{"compound": "Mo₃Ga₂", "space_group": "No. 127", "method": "LAK", "enthalpy of formation [eV per atom]": 0.02}
{"compound": "C₈H₇SbO₂", "space_group": "No. 4", "method": "DFT-LDA", "remark": "doubtful: it includes the strain energy of another functional's geometry", "enthalpy of formation [eV per atom]": -0.07}
{"compound": "Nb₇Mn", "space_group": "No. 139", "method": "PET-OMat-S (machine-learned potential)", "V/N [Å³ per atom]": 17.4}
{"compound": "Cs₃K₂AgSb₂", "space_group": "No. 166", "method": "sX-LDA", "theoretical minimum direct band gap [eV]": 1.352}
{"compound": "SrGe₃Te₄", "space_group": "No. 6", "method": "DFT (PBEsol)", "Im(ñ) at 193 nm": 2.011}
{"compound": "LaTaN₂O", "space_group": "No. 69", "method": "HSE06 hybrid DFT", "a-axis length [Å]": 7.886, "b-axis lattice constant [Å]": 8.002, "lattice constant c [Å]": 8.243, "density [g/cc]": 9.292, "mean NN distance [Å]": 2.140}
{"compound": "Rb₃SeO₄F", "space_group": "No. 140", "method": "r2SCAN meta-GGA", "average electron effective mass [m0]": 0.59}
{"compound": "La3Pt7Pd2", "space_group": "R-3m", "method": "DFT (PBEsol)", "V/N [Å³ per atom]": 18.8}
{"compound": "Ti₂NbVO₈", "space_group": "No. 47", "method": "DFT-LDA", "enthalpy of formation [eV per atom]": -3.20}
{"compound": "Sn₇Ge₇Si₂", "space_group": "No. 156", "method": "r2SCAN meta-GGA", "a-axis length [Å]": 4.265, "lattice constant c [Å]": 28.02, "density [g/cc]": 5.251, "mean NN distance [Å]": 2.550, "shortest Si–neighbor distance in the first coordination shell [Å]": 2.395, "maximum first-shell Si–neighbour separation r_max [Å]": 2.610}
{"compound": "Cr2Mn", "space_group": "C2/m", "system": "-3% biaxial strain in the (010) plane", "method": "r2SCAN meta-GGA", "near-Fermi-level density of states (DOS, window half-width ≈ 0.2 eV) [states/eV per atom]": 1.087, "elastic strain energy [meV/atom]": 37.04, "average in-plane stress (tensile positive) [GPa]": -18.43}
{"compound": "Mg₂ZrMnN₄", "space_group": "No. 10", "method": "r2SCAN meta-GGA", "theoretical VBM–CBM gap [eV]": 0.48}
{"compound": "C₅H₁₁NO₂", "space_group": "No. 14", "system": "pressurized to 4 GPa", "method": "HSE06+D3(BJ)", "V/N [Å³ per atom]": 6.9, "experiment": "C5H11NO2 (P21/c) at ambient pressure: volume = 8.79 Å³/atom (100 K, diffraction)"}
{"compound": "RuPt", "space_group": "No. 123", "system": "[001], [100] shear strain component = +1.12%", "method": "PET-OMAD-S (machine-learned potential)", "frequency of the lowest Γ-point optical mode (negative values denote imaginary frequencies) [cm⁻¹]": 161.8}
{"compound": "Ti2FeN", "space_group": "P63/mmc", "method": "PET-OMat-S (machine-learned potential)", "enthalpy of formation [eV per atom]": -0.92}
{"compound": "GST-124", "space_group": "No. 119", "method": "DFT (PBEsol)", "enthalpy of formation [eV per atom]": -0.01, "experiment": "GeSb2Te4 (phase not stated): formation enthalpy = -92 kJ/mol"}
{"compound": "Fe₅Co₄Pt", "space_group": "No. 123", "method": "MACE-MPA-0 (machine-learned potential)", "V/N [Å³ per atom]": 12.2}
{"compound": "Hf5TiRh8In2", "space_group": "P2/m", "system": "+1.2% biaxial strain in the (100) plane", "method": "HISS", "near-Fermi-level density of states (DOS, window half-width ≈ 0.4 eV) [states/eV per atom]": 0.433}
{"compound": "silver tetracyanoborate", "space_group": "No. 215", "system": "under biaxial strain of +1.6% in the (001) plane", "method": "GAM", "V/N [Å³ per atom]": 20.0}
{"compound": "KSbTe₂", "space_group": "No. 160", "system": "at the lattice parameters of RbSbTe₂", "method": "r2SCAN meta-GGA", "theoretical VBM–CBM gap [eV]": 0.84}
{"compound": "lead zirconate titanate 50/50", "space_group": "No. 25", "method": "MACE-MPA-0 (machine-learned potential)", "remark": "doubtful: it relaxed to a cell whose proportions differ from the given one's by over 8%", "enthalpy of formation [eV per atom]": -2.52}
{"compound": "Y2CrNiGe4", "space_group": "Amm2", "method": "r2SCAN meta-GGA", "remark": "not the ground state", "V/N [Å³ per atom]": 18.7}
{"compound": "BiSF", "space_group": "No. 186", "system": "at the lattice parameters of BiSeF", "method": "rev-vdW-DF2", "average electron effective mass [m0]": 0.53}
{"compound": "silicon(IV) oxide", "space_group": "No. 230", "system": "under biaxial strain of +0.75% in the (111) plane", "method": "HSE06 hybrid DFT", "theoretical VBM–CBM gap [eV]": 7.39, "experiment": "unstrained SiO2 (quartz, P3121): band gap = 9.0 eV (approximate)"}